First-principles data

Calculations on NbFe₆Ge₆ (P6/mmm) with r2SCAN yield a volume of 13.6 Å³ per atom. In experiments on it, the volume is 13.40 Å³/atom (diffraction).